Calculated properties

chalcopyrite zinc tin antimonide / HSE06 / computed band gap 0.50 eV [observed: band gap 0.4 eV]
MnCuNi2Al4 (P4/mmm, #123) / PBEsol / transverse speed of sound in a polycrystal 3.533 km/s / elastic Debye temperature 508.4 K
Ru2NiAl (P4/mmm, #123) / RPA@r2SCAN / formation energy -0.22 eV/atom
Pb2ZrSnO6 (Pm, #6), under biaxial strain of -0.75% in the (001) plane / PBEsol / energy relative to the unstrained cell 1.309 meV/atom / mean in-plane stress, positive in tension -1.735 GPa
PtCu2Al4 (C2/m, #12), with the lattice vectors of CoCu2Al4 / r2SCAN+rVV10 / density of states within about 0.2 eV of the Fermi level 0.357 states/eV per atom
MgZn2O3 (P3m1), +2.4% uniaxial strain along [11-20] / optB86b-vdW / computed band gap 1.23 eV [observed: MgZn2O3 (alloy, P63mc): band gap 3.99 eV (film, optical transmission)]
Sr2CrNbO6 (C2/m, #12), alternating spin-up and spin-down (001) planes / r2SCAN (remark: doubtful: it includes the strain energy of another functional's geometry) / energy relative to the ferromagnetic start -16.87 meV per Cr atom
TiCr2Ag9 (P4/mmm, #123), with the lattice vectors of TiCr2Pt9 / r2SCAN / density of states within about 0.4 eV of the Fermi level 0.468 states/eV per atom / spin polarisation near the Fermi level 10.91 % / shear modulus (Hill average) 43.55 GPa / Young's modulus (Hill average) 122.1 GPa / elastic constant C11 231.7 GPa / elastic constant C12 195.4 GPa
CaMg2As2O8 (R-3, #148) / TASK / electron effective mass 0.53 m_e
Ti4FeCo3 (P4/mmm, #123) / EAM (force field) / elastic constant C44 89.27 GPa / Poisson's ratio (Hill average) 0.371 / longitudinal speed of sound in a polycrystal 5.406 km/s / transverse speed of sound in a polycrystal 2.451 km/s / elastic Debye temperature 340.2 K
MnNiGe (P63/mmc), spins up-down-up-down / HSE06 (remark: doubtful) / energy relative to the parallel start 150.1 meV per Mn atom
Cr3S4 (R-3, #148), at p = 4 GPa / r2SCAN / volume 15.4 Å³/atom [observed: Cr3S4 (C2/m) at ambient pressure: volume 15.71 Å³/atom (diffraction)]
VZnGa (P63/mmc), at 6 GPa / SevenNet-0 (machine-learned potential) / volume 13.5 Å³/atom
AgAu3Sb (C2/c, #15) / PBEsol / mean distance from the Sb site to its 12 nearest neighbours 2.972 Å
LaYScAlO6 (R3, #146), under biaxial strain of +0.8% in the (0001) plane / r2SCAN / computed band gap 4.99 eV
antiferroelectric lead zirconate / GW (G0W0@r2SCAN) / computed band gap 3.73 eV